First-principles data

LiOH·H2O (C2/m) by HSE06 => formation enthalpy -1.34 eV/atom [observed: formation enthalpy = -788.01 kJ/mol for LiOH(H2O), or -1.3612 eV/atom (298.15 K)]
dibarium ferrite (C2) by r2SCANh => formation enthalpy -2.39 eV/atom
CdBaGe (P6$_{3}$/mmc) by r2SCAN => G 28.7 GPa, E 70 GPa
cesium hexafluorophosphate (Pa-3) by an optimally tuned hybrid (PBE-based) => optimally tuned α$_{SR}$ 54.1 %, spread of the Wannier function used for tuning 3.04 Å²
chromium(III) fluoride (Im-3) by r2SCAN+U => magnetic moment per atom 0.00 Bohr magnetons per atom
HgK$_{2}$I$_{4}$ (P2$_{1}$) by r2SCAN+rVV10 => magnetic moment per atom 0.00 Bohr magnetons per atom
Zr2Mn2InAl (Cmcm) by r2SCAN => mean atomic volume 18.4 A^3/atom
Sn3(PO4)F3 (R3) by PBE => mean atomic volume 19.2 A^3/atom [observed: volume = 17.34 Å³/atom (diffraction)]
YCuBi2 (P4/nmm) by r2SCAN => B$_{0}$ 68 GPa
ordered Mg$_{0.5}$Cd$_{0.5}$F$_{2}$ (I4$_{1}$/a) by HSE06 => calculated E$_{gap}$ 6.76 eV
beryllium carbonate (Cc) by PBE0 => magnetic moment per atom 0.00 Bohr magnetons per atom
Li3SbS3 (R3c) by r2SCAN+rVV10 => magnetic moment per atom 0.00 Bohr magnetons per atom
ordered Cs$_{2}$SbI$_{1.5}$Cl$_{4.5}$ (Cm) by HSEsol => calculated E$_{gap}$ 1.06 eV
rubidium calcium tantalate (Amm2) by r2SCAN => density 6.26 g cm⁻³, formation energy with respect to competing phases 28 meV atom⁻¹, E$_{coh}$ 6.72 eV/atom
CuVF8 (C2/m) by r2SCAN+U => density 3.15 g cm⁻³
RhNiCr (Amm2) by r2SCAN => formation enthalpy -0.06 eV/atom
CrVTeBr3 (Pm) by r2SCAN+U+rVV10 => calculated minimum direct band gap 0.80 eV
RuGdCaH$_{6}$ (F-43m) by r2SCAN => density 5.49 g cm⁻³, formation energy with respect to competing phases 35 meV atom⁻¹, E$_{coh}$ 3.56 eV/atom, density of states at the Fermi level 0.29 per eV per atom
Ni$_{2}$KTe$_{3}$ (R-3m) by PBE => mean atomic volume 28.7 A^3/atom
Ca$_{3}$Li$_{2}$ (R-3m) by r2SCAN+rVV10 => density 1.30 g cm⁻³, E$_{coh}$ 1.96 eV/atom, density of states at the Fermi level 0.897 per eV per atom
Cu$_{2}$PO$_{4}$ (C2/c) by a test of r2SCAN's magnetic order (no splitting calculated) => average altermagnetic spin splitting (HSE06) 0.000 eV
MnRb$_{2}$Sb$_{4}$O$_{12}$ (C2/m) by r2SCAN => mean atomic volume 17.1 A^3/atom
NiCrB$_{2}$O$_{6}$ (P1) by r2SCAN+U => max. atomic moment 1.83 μB, μ$_{0M}$ 0.00 T, energy change from FM to the most stable non-FM ordering -14 meV per magnetic atom
Ba2LaBiO6 (R-3) by r2SCAN => calculated E$_{gap}$ 2.75 eV [observed: Ba2LaBiO6 (C2/m): band gap = 1.6 eV (optical absorption)]
WMn$_{2}$F$_{7}$ (P-1) by r2SCAN+U => max. atomic moment 4.08 μB, μ$_{0M}$ 0.00 T, energy change from FM to the most stable non-FM ordering -15 meV per magnetic atom
L12 Pt$_{3}$Fe by r2SCAN => r²SCAN-calculated μ_0M_s 0.00 T
NaCN (Imm2) by r2SCAN+rVV10 => formation enthalpy -0.30 eV/atom [observed: NaCN (III): formation enthalpy = -90.7 kJ/mol, or -0.313 eV/atom (298.15 K, solution calorimetry)]
PdNb$_{3}$ (Cmmm) by r2SCAN => mean atomic volume 17.1 A^3/atom
AgF$_{4}$ (Cmce) by PBE => formation enthalpy -0.78 eV/atom
iron(III) fluoride (P4$_{3}$32) by r2SCAN+U => density 3.13 g cm⁻³, formation energy with respect to competing phases 90 meV atom⁻¹ [observed: FeF3 (R-3c): density = 3.52 g/cm³ (293 K)]
Co$_{4}$BaO$_{8}$ (R-3) by r2SCAN+U => magnetic moment per atom 0.00 Bohr magnetons per atom
RuSrO$_{4}$ (Cmc2$_{1}$) by r2SCAN => calculated minimum direct band gap 1.02 eV